crystal & space group & system & experiment & functional & remark & result \\
\hline
As$_{4}$B$_{3}$In & P$\bar{4}$3m & - & - & PET-MAD-S 1.6 (machine-learned potential) & - & lowest zone-center optical phonon frequency (negative if imaginary) 102.7 cm^-1 \\
rocksalt BrNa & - & (001) in-plane biaxial strain of +2.4%, no out-of-plane cell relaxation & BrNa (Fm-3m): highest zone-centre phonon = 135 cm⁻¹ (film, far-infrared transmission) & PBE+D3(BJ) & without LO-TO splitting & highest-frequency Γ mode without LO–TO splitting 149 cm^-1 \\
barium strontium zirconium oxide (BaSrZr$_{2}$O$_{6}$) & I$\bar{4}$2m & - & - & HSE06@PBE & - & theoretical minimum direct energy gap 5.452 eV \\
N$_{2}$OSi$_{2}$ & Cmc2$_{1}$ & -1% biaxial strain parallel to (010) & - & r²SCAN & - & theoretical minimum direct energy gap 5.789 eV \\
indium aluminum nitride (InAlN$_{2}$) & I$\bar{4}$2d & - & Al0.5In0.5N (alloy, wurtzite, P63mc): optical gap = 2.56 eV (film, sputtered on sapphire, degenerate n-type 10^20-10^21 cm-3, Burstein-Moss shifted) & GGA-PBEsol & - & theoretical E$_{gap}$ 1.37 eV \\
GeSe$_{2}$Sn & R$\bar{3}$m & -1.5% biaxial strain parallel to (11$\bar{2}$0) & - & GGA-PBE & - & mean atomic volume 24.6 Å³ per atom \\
NiMo & P2/m & - & - & SevenNet-l3i5 (machine-learned potential) & - & lowest zone-center optical phonon frequency (negative if imaginary) -29.05 cm^-1 \\
geikielite (MgTiO3) & R-3 & +2% biaxial strain in the (0001) plane & - & GGA-PBE & doubtful & average electron effective mass 3.46 mₑ \\
ZrTaCu$_{2}$ intermetallic & P4mm & at 2 GPa & - & GGA-PBEsol & - & mean atomic volume 15.4 Å³ per atom \\
cubic perovskite CaHfO3 & Pm-3m & at 8 GPa & - & r²SCAN & - & theoretical minimum direct energy gap 4.647 eV \\
β-GaLiO$_{2}$ & - & - & volume = 10.75 Å³/atom (diffraction) & GGA-PBE & - & mean atomic volume 11.2 Å³ per atom \\
S$_{2}$SeTe$_{2}$Zn$_{5}$ & C222$_{1}$ & - & - & MACE-MPA-0 (machine-learned potential) & - & bulk modulus 52 GPa \\